1. ZrSnSe2S2 (P-4), at 3 GPa: rSCAN (remark: doubtful) direction-averaged hole mass m_h (harmonic mean) 1.089 m_e
2. orthorhombic BaLuAgS3 (Cmcm), biaxial ε_∥ = +1%, (001) plane: GGA-PBEsol mean atomic volume 23.1 Å³ per atom
3. rhombohedral C4H6N4O4 (R-3), pressure: 2 GPa: HSE06+D3(BJ) mean atomic volume 8.5 Å³ per atom; vs expt.: C4H6N4O4 (R-3) at ambient pressure: volume = 9.41 Å³/atom (293 K, diffraction)
4. Zr8In4Al3Ga (I4/mmm): vdW-DF3-opt2 mean density of states in a window of roughly ±0.4 eV centred on E_F 0.642 states/eV per atom